Calculated properties

With PBEsol+DMFT, we obtain for CuGaC$_{4}$N$_{4}$ (P$\bar{4}$3m) a calculated bandgap of 5.46 eV.
With PBEsol, we obtain for Ti3Ru2Ga (P4/mmm) a mean atomic volume of 14.5 Å³ per atom.
With r2SCAN, we obtain for InAl$_{4}$P$_{3}$As$_{2}$ (R3m) (at 1.5 GPa) a mean atomic volume of 22.1 Å³ per atom.
With r2SCAN+rVV10, we obtain for SrCaSb (I4/mmm) (at 6 GPa) a mean atomic volume of 29.9 Å³ per atom.
With GFN1-xTB (tight binding), we obtain for Bi$_{4}$Se$_{2}$S (R$\bar{3}$m) (at 3 GPa) (remark: without LO-TO splitting) a highest optical phonon frequency at Γ of 292 cm⁻¹.
Calculations on ScCuSi (P-62m) with PBEsol yield a ρ$_{ab}$ (phonon-limited, 300 K) of 36.36 μΩ-cm, a c-axis electron-phonon resistivity at 300 K of 16.76 μΩ-cm, a dimensionless electron–phonon coupling λ$_{el}$-ph of 0.118 and an electron mean free path at 300 K of 16.16 nm.
Calculations on InGaO$_{3}$ (R3c) (+0.75% (0001) biaxial strain) with PET-MAD-S 1.6 (machine-learned potential) yield an average lattice thermal conductivity at 300 K of 10.33 W m-1 K-1, a κ$_{lat}$ ⊥ c at 300 K of 10.12 W m-1 K-1, a κ$_{L}$ along the c axis at 300 K of 10.77 W m-1 K-1 and an average κ$_{L}$ at 300 K (isotopically pure) of 10.36 W m-1 K-1.
With MS-PBEl, we obtain for Cd3Ga3Te2SeI3 (P31m) an electron effective mass m* of 0.14 m_e.
With r2SCAN, we obtain for Sc3In2YN6 (P-3m1) a formation energy of -1.36 eV per atom.
Calculations on 3R-tungsten disulphide (R3m) (at 1.5 GPa) with r2SCAN+rVV10 yield a mean atomic volume of 17.5 Å³ per atom. When WS2 (R3m) at ambient pressure is measured, the volume is 17.74 Å³/atom (diffraction).
With PBEsol, we obtain for CrMo$_{2}$Rh$_{6}$Pt$_{3}$ (C2/m) a formation energy of -0.22 eV per atom.
Calculations on KO (dipotassium peroxide) (P4$_{2}$/mnm) with HSE06 (remark: doubtful: two programs disagree under PBEsol) yield an a-axis length of 5.934 Å.
With LDA, we obtain for CdPtNiZn (I-4m2) (remark: doubtful: it includes the strain energy of another functional's geometry) a formation energy of -0.23 eV per atom.
With PET-MAD-S 1.6 (machine-learned potential), we obtain for Mg$_{2}$InN (P6$_{3}$/mmc) a mean atomic volume of 16.7 Å³ per atom.
With LDA, we obtain for B19 TiAu (Pmma) (-1% biaxial strain in the (100) plane) (remark: doubtful) a mean atomic volume of 15.6 Å³ per atom. As measured, unstrained TiAu (Pm-3m) has a volume of 17.23 Å³/atom (diffraction).
With PBEsol, we obtain for MoAl$_{3}$Cu$_{2}$ (P4/mmm) (remark: without LO-TO splitting) a highest optical phonon frequency at Γ of 310 cm⁻¹.
Calculations on PbNbNO$_{2}$ (I4cm) with vdW-DF3-opt1 (remark: doubtful) yield an electron effective mass m* of 0.61 m_e.
With r2SCAN, we obtain for Zr$_{2}$Co$_{2}$Ag (Immm) a maximum first-shell Ag–neighbour separation r$_{max}$ of 2.634 Å.
With r2SCAN+D3(BJ), we obtain for InS (R-3m) (-3% biaxial strain in the (0001) plane, other dimensions held) a lowest zone-center optical phonon frequency (negative if imaginary) of 48.48 cm⁻¹.
Calculations on SnCl4 (I-42m) with PBEsol0 yield a calculated E$_{g}$ (direct) of 5.723 eV.
Calculations on Ag$_{2}$SbOF$_{5}$ (Imm2) with PBEsol yield a lowest zone-center optical phonon frequency (negative if imaginary) of -29.93 cm⁻¹.
With HSE06, we obtain for MgSn$_{3}$ (I4/mmm) (remark: doubtful) a density of electronic states g(E) within roughly 0.2 eV on either side of the Fermi level of 0.458 states/eV per atom and an average v$_{F}$ of 10.86 10⁵ m/s.
With r2SCAN+D3(BJ)+SOC, we obtain for HfTaNbC$_{3}$ (I4mm) a density of electronic states g(E) within roughly 0.2 eV on either side of the Fermi level of 0.299 states/eV per atom.
Calculations on MoS$_{3}$ (molybdenum trisulphide) (P4/ncc) with DD-r2SCANH+SOC yield a calculated bandgap of 1.90 eV.
Calculations on BeZn$_{3}$SeTe$_{3}$ (Pmm2) with HSE06 yield a calculated bandgap of 2.24 eV.
With r2SCAN, we obtain for BaSr3O4 (Pm-3m) (at 2 GPa) (remark: without LO-TO splitting) a highest optical phonon frequency at Γ of 309 cm⁻¹.
Calculations on MgCdSe$_{2}$ (P1) with PBEsol (remark: doubtful) yield a static dielectric constant ε$_{0}$ of 10.2.
With rVV10, we obtain for WMo$_{3}$Se$_{8}$ (P$\bar{6}$m2) ([11$\bar{2}$0] axis strained uniaxially by -1.5%) a calculated bandgap of 0.80 eV.
Calculations on Ba$_{4}$Se$_{3}$SI$_{4}$ (C2) with HSE06 yield a density of 4.648 g/cm^3, an average nearest-neighbor distance of 3.017 Å, an a-axis length of 19.36 Å, a lattice parameter b of 6.284 Å, a unit cell dimension c of 8.331 Å and a conventional-cell β of 110.8 °.
Calculations on GdCuMnGe$_{2}$ (I$\bar{4}$m2) with PBEsol yield a polycrystalline shear wave velocity of 2.625 km s⁻¹ and a Debye temperature from elastic constants of 339.4 K.
Calculations on Cs$_{2}$MgI$_{2}$Br$_{2}$ (I4/mmm) with LDA yield an electron effective mass m* of 0.36 m_e.
With MS0, we obtain for MgCO$_{3}$ (magnesium carbonate) (P321) ([0001] axis strained uniaxially by -2%) a mean atomic volume of 9.3 Å³ per atom. As measured, unstrained MgCO3 (R-3c) has a volume of 9.32 Å³/atom (diffraction).